Crystal, Symmetry, Theory, Bulk modulus K [GPa], experimental value
alpha-BiB3O6, -, "HSE06, Reuss's bound, as under hydrostatic pressure", 32, bulk modulus = 38 GPa (high-pressure powder XRD)
L12-ordered CoPt3, -, LAK, 193, -
hexagonal close-packed Lu, -, optB88-vdW, 50, bulk modulus = 50 GPa
cubic perovskite KZnF3, -, r2SCAN+rVV10, 88, "bulk modulus = 79.97 GPa (perovskite, 295 K, adiabatic, ultrasonic pulse)"
matlockite-type BaClF, P4/nmm, AM05, 43, "bulk modulus = 45 GPa (powder, high-pressure X-ray diffraction)"
hemimorphite (Zn4Si2O7(OH)2·H2O), -, B3LYP, 83, "bulk modulus = 74 GPa (hemimorphite, adiabatic, Hill average from single-crystal moduli)"
defect stannite HgIn2Te4, -, HSE06+D3, 34, "bulk modulus = 29.9 GPa (defect stannite, single crystal, 77 K or room temperature, ultrasonic pulse superposition)"
BaTiSi3O9, #188, r2SCAN0, 128, "bulk modulus = 117.9 GPa (benitoite, low-pressure hexagonal, single crystal, single-crystal X-ray diffraction compression)"
rocksalt ZrN, -, HSE06, 275, bulk modulus = 248 GPa
Cd2SiO4, Fddd, "PBE, Reuss's bound, as under hydrostatic pressure", 101, "bulk modulus = 119.2 GPa (single crystal, 298 K, single-crystal X-ray diffraction in a diamond-anvil cell to 9.51 GPa)"
orthorhombic ZnSb, Pbca, r2SCAN0, 59, "bulk modulus = 54.75 GPa (single crystal, 300 K, Hill average of ultrasonic elastic constants)"
Th3P4-type Hf3N4, -, RPBE, 175, bulk modulus = 227 GPa (cubic (c-Hf3N4))